Computed values

Crystal  Symmetry  System  Functional  Remark  Mean atomic volume [Å^3/atom]  experiment
La2Ir4GaGe3  P-4m2  -  DFT (PBEsol)  -  18  -
cadmium metastannate (CdSnO3)  R-3c  -  DFT (PBEsol)  -  12  -
calcium scandium oxide (CaSc2O4)  Pnma  -  rigid-ion Morse (force field)  -  12  volume = 12.20 Å³/atom (diffraction)
Ba3SrAu2O  C2/m  ε_[010] = +0.5%, uniaxial  DFT (PBEsol)  doubtful: it relaxed to a cell whose proportions differ from the given one's by over 8%  31  -
RbKNaAs  P6_3mc  -  DFT (PBEsol)  -  34  -
PrNiSi  I41md  -  HISS  -  19  -
KHgS  C2/m  -  DFT (PBEsol)  -  27  -
silver aluminum disulfide (AgAlS2)  P3m1  -  r2SCAN meta-GGA  -  18  volume = 18.14 Å³/atom (diffraction)